DFT results

| formula | space group | case | functional | remark | work function [eV] | lab value |
|---|---|---|---|---|---|---|
| WS2 | - | V substituting for W in a sheet, 25% V | WC | - | 5.7 | - |
| TiS2 | - | sheet | DFT (PBEsol) | - | 5.8 | - |
| In3PAsSb | - | (100) film, about 9 Å thick ({100} on the underlying tetragonal axes), with N for the outermost As | revPBE | - | 4.6 | - |
| W2Ni3Si | P63/mmc | (10-10) surface, 8.2 Å film | DFT (PBE) | - | 4.7 | - |
| Ti₂OS₂ | P6̄m2, #187 | (112̄0) face, thickness t = 8.4 Å | DFT (PBEsol) | - | 4.5 | - |
| CrNi₃ | I4/mmm, #139 | (100) face, thickness t = 3.5 Å | revPBE | not the ground state | 4.3 | - |
| LiSc2Ga2 | P4/mbm | (100) surface, 13.7 Å film | DFT (PBE) | - | 3.5 | - |
| BiSbSe₃ | - | phosphorus substituting for selenium (next to 3 Sb) in a sheet, 1 in every 21 substituted | BLYP+D3 | doubtful | 5.2 | - |
| PdSe2 | Pa-3 | (010) surface, 9.5 Å film | DFT (r2SCAN) | - | 5.0 | PdSe2 (puckered pentagonal layered, Pbca): work function = 4.88 eV (film, 20 layers, Kelvin probe force microscopy) |
| Nb₂C (diniobium carbide) | P3̄m1, #164 | (112̄0) face, thickness t = 4.7 Å | DFT (PBE) | - | 3.4 | - |
| SrGa₂Al₂ | Imm2, #44 | (010) face, thickness t = 4.5 Å | DFT (PBEsol) | - | 3.9 | - |
| niccolite (nickel arsenide) | - | (112̄0) face, thickness t = 5.4 Å | DFT (PBE) | - | 4.8 | - |